crystal, symmetry, case, theory, theoretical smallest direct gap [eV], observed
ordered Ga₀.₅Al₀.₅N, R3m, -, WC, 2.740, -
RhLiRbCsBr₆, P3m1, "+3% biaxial strain in the (11-20) plane, other dimensions held", DFT (PBEsol), 1.527, -
Ge₄S₂SeTe, C2/m, on the lattice of Sn4S2SeTe, DFT (PBEsol), 0.307, -
Fr2Tl2I3Br, Pm, -1% uniaxial strain along [001], LC-ωPBE, 8.343, -
BaP, Immm, -, DFT (PBEsol), 0.311, -
InAl3PAs3, Pmm2, -, GW (G₀W₀@PBEsol), 1.882, -
ZrBaN₂, P4/nmm, -, HSE06 hybrid DFT, 2.048, "smallest direct gap = 1.99 eV (298 K, diffuse reflectance)"
GaAgMg₂Se₄, I4̄2m, +3.38% shear strain between [100] and [001], HSE06 hybrid DFT, 2.428, -
Mg3Zn3SiO8, C2/m, -, DFT (PBEsol), 2.228, -
Al₂GaAs₃, C222, on the lattice of GaAl2P3, DSH, 2.001, -
B₃N₂As, I4̄m2, -, HSE06 hybrid DFT, 2.001, -
MgLi₂I₄, Cmmm, on the lattice of Li2CdI4, HISS+SOC, 4.550, -